Simulation summary

[PET-OMAD-S+D3(BJ) (machine-learned potential)] Ga2B3P5 (space group Imm2), uniaxial strain ∥ [001]: +2.4%, transverse dimensions constant: energy relative to the unstrained cell = 5.963 meV/atom, uniaxial stress, positive in tension = 5.601 GPa
[PBE+D3(BJ)] zirconium ditelluride (space group P-3m1), +1.5% equibiaxial strain in (0001): lowest optical phonon at the zone centre (negative if imaginary) = 100.7 cm⁻¹
[AM05] MoSi2-type Au2Al (space group I4/mmm): density of states within about 0.2 eV of the Fermi level = 0.238 states/eV per atom, mean Fermi velocity = 11.55 10⁵ m/s, Drude plasma energy (mean over directions) = 7.440 eV, Drude plasma energy (in the basal plane) = 7.915 eV, Drude plasma energy (along c) = 6.383 eV, resistivity times mean free path, ρλ (mean over directions) = 10.94 10⁻¹⁶ Ω m²
[rigid-ion Morse (force field)] Ba4Ti3O10 (space group Cmce), uniaxial strain ∥ [010]: +2.4% (remark: doubtful): energy relative to the unstrained cell = 4.846 meV/atom, uniaxial stress, positive in tension = 4.563 GPa
[PBEsol] In2PSb (space group R3m): shear modulus (Hill average) = 23.11 GPa, Young's modulus (Hill average) = 60.27 GPa, elastic constant C11 = 84.93 GPa, elastic constant C12 = 37.22 GPa, elastic constant C13 = 30.14 GPa, elastic constant C33 = 96.68 GPa
[PET-OMat-S (machine-learned potential)] CSi7 (space group P-4m2): volume = 18 Å³/atom
[GLLB-SC] TiSiC2 (space group P3m1) (remark: doubtful): hole mass (harmonic mean over directions) = 0.605 m_e
[PBEsol] TiCr3S6 (space group R3): net magnetic moment = 0.2 μB/atom
[PBEsol] TaNbCN (space group P3m1): lattice constant a = 3.010 Å, lattice constant c = 5.447 Å, density = 11.65 g/cm³, mean distance to the nearest neighbour = 2.198 Å, shortest distance from Nb to its first shell of neighbours = 2.192 Å, longest distance from Nb to its first shell of neighbours = 2.229 Å
[LDA] W3VS8 (space group Pmm2), uniaxial strain ∥ [100]: -0.8%: theoretical band gap = 0.0 eV
[HSE06@PBE] ordered Ge0.5Si0.5O2 (space group Cmmm), sheared by +4.5% between the [010] and [100] axes: theoretical smallest direct gap = 4.673 eV
[RPBE] CrGaF5 (space group Immm): density of states within about 0.2 eV of the Fermi level = 0.149 states/eV per atom, spin polarisation near the Fermi level = 100 %, largest spin moment on one atom = 3.742 μB
[SevenNet-l3i5 (machine-learned potential)] Co2PtNiSi4 (space group Pm), -1.2% uniaxial strain along [010]: energy relative to the unstrained cell = 0.296 meV/atom, uniaxial stress, positive in tension = -0.629 GPa
[PBE+U] Ni2PbSb3O8 (space group Ama2): volume = 16 Å³/atom
[MACE-MPA-0 (machine-learned potential)] GeSi2O6 (space group C222), uniaxial strain ∥ [100]: -1.6%: volume = 15 Å³/atom
[PBEsol] ordered PbS0.5Se0.5 (space group P3m1): density = 6.568 g/cm³, mean distance to the nearest neighbour = 2.913 Å, lattice constant a = 5.045 Å, lattice constant c = 6.026 Å, mean distance from the Pb site to its 4 nearest neighbours = 2.923 Å
[PET-OMat-S (machine-learned potential)] MnNiC2O6 (space group R-3): lowest optical phonon at the zone centre (negative if imaginary) = 174.6 cm⁻¹
[r²SCAN] 3R-copper aluminum oxide: formation energy = -2.3 eV/atom
[rSCAN] ordered Sc0.25In0.25Al0.5N (space group P3m1), (11-20)-plane biaxial strain: -2.25%, cell clamped out of plane: hole mass (harmonic mean over directions) = 0.799 m_e, energy relative to the unstrained cell = 17.17 meV/atom, mean in-plane stress, positive in tension = -9.846 GPa
[PBE] sodium aluminate (space group R3m), pressure: 4.5 GPa (remark: doubtful): hole mass (harmonic mean over directions) = 1.321 m_e
[r²SCAN+D3(BJ)] NbNBr (space group Pmn21), +0.5% uniaxial strain along [100]: lattice constant a = 3.257 Å, lattice constant b = 7.951 Å, lattice constant c = 4.948 Å, density = 4.842 g/cm³, mean distance to the nearest neighbour = 2.131 Å, shortest distance from N to its first shell of neighbours = 1.866 Å
[PBE] VHfTaC3 (space group P3m1): volume = 11 Å³/atom
[LDA] ScB5N6 (space group R32) (remark: doubtful: it includes the strain energy of another functional's geometry): formation energy = -1.4 eV/atom
[rSCAN] CdZnGa4O8 (space group F-43m), -3.6% biaxial strain in the (110) plane: theoretical smallest direct gap = 2.613 eV
[PBEsol] PbAl2ZrO6 (space group R32): mean electron effective mass = 1.32 m_e
[GFN1-xTB (tight binding)] ordered Si0.5Ge0.5 (space group Pmma), (010)-plane biaxial strain: +3%, cell clamped out of plane (remark: without LO-TO splitting): highest zone-center phonon frequency = 364 cm-1; vs experiment: Si0.5Ge0.5 (diamond-type random alloy, Fd-3m): highest zone-centre phonon 490 cm⁻¹ (film, 300 K, Raman scattering)
[PBE] ordered Sn0.125Si0.875C (space group R3m), +0.5% equibiaxial strain in (0001): strain normal to the (0001) plane = -0.106 %
[PBE] AuCuSn2 (space group P-3m1), -1.5% uniaxial strain along [1-100] (remark: doubtful: the k-mesh, or the interpolation on it, may be too coarse): density of states within about 0.2 eV of the Fermi level = 0.342 states/eV per atom, mean Fermi velocity = 11.03 10⁵ m/s
[revTPSS] Bi2SbTe3 (space group P3m1) (remark: doubtful: the gap is so narrow that the bands may be crossed or inverted): theoretical smallest direct gap = 0.129 eV
[PBE] cubic CaVO3 (space group Pm-3m) (remark: doubtful): net magnetic moment = 0.1 μB/atom
[revPBE] Gd3AlGe (space group Pm-3m): largest spin moment on one atom = 7.254 μB
[PBEsol] hcp La (space group P63/mmc), +2.4% uniaxial strain along [11-20]: lattice constant a = 3.675 Å, lattice constant c = 5.896 Å, density = 6.605 g/cm³, mean transverse strain = -0.541 %; vs experiment: unstrained La (α, P63/mmc): density 6.17 g/cm³ (300 K)